{"formula": "cubic SrPbTi2O6", "sg": "Fm-3m", "xc": "DFT-PBE", "energy of formation [eV/atom]": -2.73}
{"formula": "tetragonal SrSc2HfGe2", "sg": "I4mm", "xc": "SevenNet-l3i5 (machine-learned potential)", "energy of formation [eV/atom]": -0.47}
{"formula": "monoclinic HfSnS2Se2", "sg": "Pm", "xc": "rev-vdW-DF2", "remark": "doubtful: it includes the strain energy of another functional's geometry", "energy of formation [eV/atom]": -0.93}
{"formula": "ScInN2", "sg": "I41/amd", "xc": "PET-MAD-S 1.6 (machine-learned potential)", "energy of formation [eV/atom]": -1.06}
{"formula": "monoclinic Pb3Sn", "sg": "C2/m", "xc": "DFT-r2SCAN", "remark": "doubtful: it includes the strain energy of another functional's geometry", "energy of formation [eV/atom]": 0.07}
{"formula": "InGaAl2Sb4", "sg": "Cm", "xc": "MACE-MPA-0 (machine-learned potential)", "energy of formation [eV/atom]": -0.15}
{"formula": "hexagonal tungsten disilicide", "xc": "DFT-r2SCAN", "remark": "doubtful: it includes the strain energy of another functional's geometry", "energy of formation [eV/atom]": -0.23, "expt.": "WSi2 (tetragonal, I4/mmm): formation enthalpy -22.4 kcal/mol, or -0.324 eV/atom"}
{"formula": "beta-Mn-type Mo3Al2C", "xc": "DFT-PBEsol", "energy of formation [eV/atom]": -0.21}
{"formula": "monoclinic Si3GeO8", "sg": "C2", "xc": "DFT-PBEsol", "energy of formation [eV/atom]": -2.55}
{"formula": "zinc-blende CdSe", "sg": "F-43m", "xc": "DFT-r2SCAN", "remark": "doubtful: it includes the strain energy of another functional's geometry", "energy of formation [eV/atom]": -0.75, "expt.": "CdSe (hexagonal, P63mc): formation enthalpy -136 kJ/mol, or -0.705 eV/atom"}
{"formula": "orthorhombic Mg3Se2S", "sg": "Cmc21", "xc": "DFT-PBEsol", "energy of formation [eV/atom]": -1.29}
{"formula": "GeBi2Te4", "sg": "I-4m2", "xc": "DFT-r2SCAN", "energy of formation [eV/atom]": -0.06, "expt.": "GeBi2Te4 (alloy, R-3m): formation enthalpy -114 kJ/mol (quantitative DTA)"}